TaVRu2 [P4/mmm] (-1.5% biaxial strain in the (001) plane) was studied in PBEsol, where its density of states within about 0.2 eV of the Fermi level equals 0.868 states/eV per atom, its mean Fermi velocity equals 3.907 10⁵ m/s and its mean in-plane stress, positive in tension equals -5.270 GPa.

NbTa3CN3 [#8] was studied in PET-OMAD-S (machine-learned potential) (remark: without LO-TO splitting), where its highest zone-center phonon equals 665 cm-1.

Within PET-OMat-S (machine-learned potential), SrAsFeMnO6 [#146] is found to have a volume of 12.3 Å³/atom.

Within PET-OMat-S (machine-learned potential), K2ZrWO6 [P4/mmm] (at 9 GPa) is found to have a volume of 13.0 Å³/atom.

Ni6PtFe [#63] was studied in vdW-DF, where its theoretical band gap equals 0.00 eV.

Al7GaN8 [#156] was studied in HSE06@PBE, where its theoretical smallest direct gap equals 4.696 eV.

Within PBE, Ti2SiGe [#12] is found to have a lattice constant a of 4.438 Å, a lattice constant b of 3.679 Å, a lattice constant c of 7.599 Å, a density of 5.281 g/cm³, a mean distance to the nearest neighbour of 2.618 Å and a β of the conventional cell of 95.30 °.

Within rev-vdW-DF2, NbMoTe4 [P-6m2] (+3.6% biaxial strain in the (0001) plane, other dimensions held) is found to have a density of states within about 0.2 eV of the Fermi level of 0.550 states/eV per atom and a mean in-plane stress, positive in tension of 4.604 GPa.

Within PBEsol, Pt3Ag3Si2 [#47] is found to have a volume of 15.1 Å³/atom.

Within PBE, AgAl [#123] is found to have a density of states within about 0.2 eV of the Fermi level of 0.390 states/eV per atom.

Within LDA, Mo3WN4 [#156] (P3m1 configuration, 6% heteroatomic pairs) is found to have a formation energy of -0.79 eV/atom.

Within TPSS, TaNbO5 [Pm] (+1.5% biaxial strain in the (001) plane) (remark: doubtful) is found to have an electron effective mass of 0.44 m_e.

ZrNbTi2Si4 [Pmm2] was studied in BLYP (remark: doubtful: it includes the strain energy of another functional's geometry), where its formation energy equals -0.25 eV/atom.

Al2NP [P-3m1] was studied in r2SCAN+rVV10, where its lattice constant a equals 2.977 Å, its lattice constant c equals 6.050 Å, its density equals 3.539 g/cm³ and its mean distance to the nearest neighbour equals 2.198 Å.

Within HSE06+SOC, h-BN [P63/mmc] is found to have a theoretical smallest direct gap of 4.877 eV. Experiment gives BN (hexagonal (layered), P63/mmc) a smallest direct gap of 6.42 eV (film, 300 K, photocurrent excitation spectroscopy).

TaNbV [Imma] (-0.75% biaxial strain in the (001) plane) was studied in PET-OMat-S (machine-learned potential), where its volume equals 17.0 Å³/atom.

Mn4SeTe3 [P4mm] was studied in LDA (remark: not the ground state), where its density of states within about 0.2 eV of the Fermi level equals 0.764 states/eV per atom, its spin polarisation near the Fermi level equals 52.11 % and its largest spin moment on one atom equals 1.520 μB.

Ba2MnHgS4 [P4/mmm] (spins alternating (001) planes) was studied in PBE, where its largest spin moment on one atom equals 3.714 μB and its energy relative to the ferromagnetic start equals 34.67 meV per Mn atom.

Al2GaInSbAs3 [#6] (3 GPa) was studied in PBEsol, where its volume equals 24.5 Å³/atom.

Within HSE06, a sheet of MnI2 (remark: not the ground state) is found to have an electron affinity of 3.17 eV.

MgZnO2 [R3m] (+3% biaxial strain in the (0001) plane, other dimensions held) was studied in PBE, where its static dielectric constant equals 8.9.

Ga3InN4 [#6] was studied in PBEsol0, where its theoretical band gap equals 2.61 eV. Measurements on In0.25Ga0.75N (alloy, wurtzite, P63mc) find a band gap of 2.71 eV (film, spectroscopic ellipsometry).

2H-SiC (from an initial WZ structure) was studied in PET-MAD-S 1.6 (machine-learned potential), where its energy relative to the R3m structure equals 10.33 meV/atom.

Within rev-vdW-DF2, WMo3Te8 [Imm2] (-1% biaxial strain in the (010) plane) is found to have a volume of 25.0 Å³/atom.

Within WC, Zn5SSe4 [#160] (+1% equibiaxial strain in (0001), other strain components zero) is found to have an electron effective mass of 0.11 m_e.

Within PBEsol, Sn2KCsBr6 [#123] (at the lattice parameters of CsKSn2I6) is found to have a theoretical smallest direct gap of 1.099 eV.

Within LDA, LuNbO4 [P-4m2] is found to have a formation energy of -3.31 eV/atom.

TiZrPb2O6 [#160] (-0.5% (0001) biaxial strain) was studied in LDA, where its theoretical smallest direct gap equals 2.705 eV.

Within PBEsol, NaHfTeSe [#160] (8 GPa) is found to have a lattice constant a of 3.713 Å, a lattice constant c of 21.38 Å, a density of 7.962 g/cm³ and a mean distance to the nearest neighbour of 2.711 Å.

AlCoNb2S2 [#6] was studied in PBEsol, where its volume equals 14.8 Å³/atom.

Within PBE+D3(BJ), GaSBr [#59] (uniaxial [010] strain of -3.6%, laterally clamped) is found to have a mean distance to the nearest neighbour of 2.467 Å, a shortest distance from S to its first shell of neighbours of 2.428 Å and a longest distance from S to its first shell of neighbours of 2.453 Å.

Within PBE, In2AlGaS6 [P1] (remark: doubtful) is found to have a hole mass (harmonic mean over directions) of 0.831 m_e.